We ran revPBE on ZnCo (P-6m2) and found that its mean atomic volume is 12 A^3/atom. When Al₆WNb (P4/mmm) (at 16 GPa) is calculated with PET-OMat-S (machine-learned potential), the mean atomic volume is 14 A^3/atom. We ran PBE+rVV10L on lonsdaleite Ge (ε_biax = -2% in the (0001) plane) and found that its mean atomic volume is 23 A^3/atom. Experiment gives unstrained Ge (Fd-3m) a volume of 22.63 Å³/atom (diffraction). When spinel In₂MnO₄ is calculated with PET-OMat-S (machine-learned potential), the mean atomic volume is 14 A^3/atom. We ran LDA on ScLaO₃ (P3m1) and found that its mean atomic volume is 13 A^3/atom. In the lab, ScLaO3 (Pnma) shows a volume of 13.31 Å³/atom (diffraction). When LaSbSc₂O₆ (R32) (at 8 GPa) is calculated with PET-MAD-S 1.6 (machine-learned potential), the mean atomic volume is 12 A^3/atom. We ran LDA on α-Ti and found that its mean atomic volume is 16 A^3/atom. As measured, Ti (P63/mmc) has a volume of 17.66 Å³/atom (diffraction). We ran r²SCAN on wurtzite CdSe (P6₃mc) and found that its mean atomic volume is 29 A^3/atom. In experiments on it, the volume is 28.05 Å³/atom (diffraction). When Ga₈P₇As (F-43m) (ε_biax = +1.5% in the (111) plane) is calculated with GGA-PBE, the mean atomic volume is 22 A^3/atom. We ran GGA-PBEsol on SnSi₃ (P-4m2) and found that its mean atomic volume is 23 A^3/atom. We ran PET-MAD-S 1.6 (machine-learned potential) on In5TlBi6 (P-4m2) and found that its mean atomic volume is 31 A^3/atom. We ran PET-MAD-S 1.6 (machine-learned potential) on AuSbAsCl (R3m) and found that its mean atomic volume is 26 A^3/atom.